{"compound": "cubic Ge1 Ru1 Sn1", "space_group": "#216", "method": "PET-OMat-S (machine-learned potential)", "longitudinal speed of sound in a polycrystal [km/s]": 4.292, "transverse speed of sound in a polycrystal [km/s]": 1.860, "elastic Debye temperature [K]": 231.1}
{"compound": "tetragonal Au1 I4 In1", "space_group": "#82", "system": "on the lattice of AgInI4", "method": "PBEsol", "computed band gap [eV]": 1.39}
{"compound": "Sc2SnAs", "space_group": "R-3m", "method": "HSE06", "density of states within about 0.2 eV of the Fermi level [states/eV per atom]": 0.286, "mean Fermi velocity [10⁵ m/s]": 6.405}
{"compound": "CaMg3P2N6", "space_group": "P1", "method": "PET-OMat-S (machine-learned potential)", "lowest optical phonon at the zone centre (negative if imaginary) [cm⁻¹]": 190.0}
{"compound": "hexagonal Ga1 N6 Sc3 Y2", "space_group": "#187", "method": "GAM", "remark": "doubtful: it includes the strain energy of another functional's geometry", "energy of formation [eV per atom]": -0.87}
{"compound": "B20 NiSi", "space_group": "P213", "system": "-1.2% uniaxial strain along [111]", "method": "PET-OMat-S (machine-learned potential)", "volume [Å³ per atom]": 11.4, "measured": "unstrained NiSi (Pnma): volume 12.15 Å³/atom (diffraction)"}
{"compound": "monoclinic Li2 Mg1 Se2 Sn1 Te2", "space_group": "#5", "method": "r2SCAN", "remark": "doubtful", "hole mass (harmonic mean over directions) [m_e]": 0.660}
{"compound": "PbMgCd2Zn2Se6", "space_group": "Cm", "method": "HLE16", "remark": "doubtful", "hole mass (harmonic mean over directions) [m_e]": 2.697}
{"compound": "trigonal Pt2 Se4 Te2 Ti1", "space_group": "#164", "system": "+1% uniaxial strain along [11-20]", "method": "v2-sregTM", "net moment [μB per atom]": 0.03}
{"compound": "cubic As1 Cu6 N1", "space_group": "#225", "method": "BLYP", "highest zone-centre vibration of the computed cell [cm⁻¹]": 579.7}
{"compound": "HP1-SiS₂", "system": "at 2 GPa", "method": "HSE06+D3", "remark": "without LO-TO splitting", "top optical phonon [cm⁻¹]": 621, "measured": "SiS2 (bulk chain structure of edge-sharing tetrahedra, Ibam) at ambient pressure: highest zone-centre phonon 630 cm⁻¹ (Raman)"}
{"compound": "rhombohedral Al2 As1 In2 P3", "space_group": "#160", "system": "-1% uniaxial strain along [0001]", "method": "PBEsol", "volume [Å³ per atom]": 23.3}
{"compound": "HfZrO4", "space_group": "I-4m2", "method": "mBEEF", "computed band gap [eV]": 4.69}
{"compound": "tetragonal Ni1 Ru5", "space_group": "#123", "method": "PET-OMat-S (machine-learned potential)", "energy of formation [eV per atom]": 0.13}
{"compound": "rhombohedral In1 S2 Sc1", "space_group": "#160", "system": "-2.4% biaxial strain in the (0001) plane", "method": "PBEsol", "volume [Å³ per atom]": 20.7}
{"compound": "Sc2GeS4", "space_group": "R-3m", "method": "MN12-SX", "computed band gap [eV]": 0.00}